Task: estimate the PBEsol result for ZnMg2CdTe4 (Pm, no. 6).
Answer: density 4.755 g/cm³, mean distance to the nearest neighbour 2.714 Å, lattice constant a 7.364 Å, lattice constant b 4.482 Å, lattice constant c 7.796 Å and β of the conventional cell 90.01 °

Task: estimate the PBE result for Mn4CdZnS8 (F-43m, no. 216).
Answer: density 4.413 g/cm³, mean distance to the nearest neighbour 2.352 Å, lattice constant a 9.947 Å, mean distance from Zn to its 4 nearest neighbours 2.367 Å and mean distance from Cd to its 4 nearest neighbours 2.464 Å

Q: What does PBEsol give for thortveitite-type Mn2P2O7 (remark: not the ground state)?
A: The density is 3.768 g/cm³, the mean distance to the nearest neighbour is 1.642 Å, the lattice constant a is 6.618 Å, the lattice constant b is 8.536 Å, the lattice constant c is 4.544 Å and the β of the conventional cell is 102.9 °.
As measured, it has a density of 3.707 g/cm³ (298 K) and a = 6.62, b = 8.578, c = 4.538 Å (powder, 296 K, X-ray diffraction, on the paper's own axes).

Q: What does PBEsol give for GaIn2Cu3S3Se3 (P31m, no. 157)?
A: The density is 5.234 g/cm³, the mean distance to the nearest neighbour is 2.353 Å, the lattice constant a is 6.839 Å, the lattice constant c is 6.446 Å, the mean distance from In to its 4 nearest neighbours is 2.576 Å and the mean distance from Ga to its 4 nearest neighbours is 2.369 Å.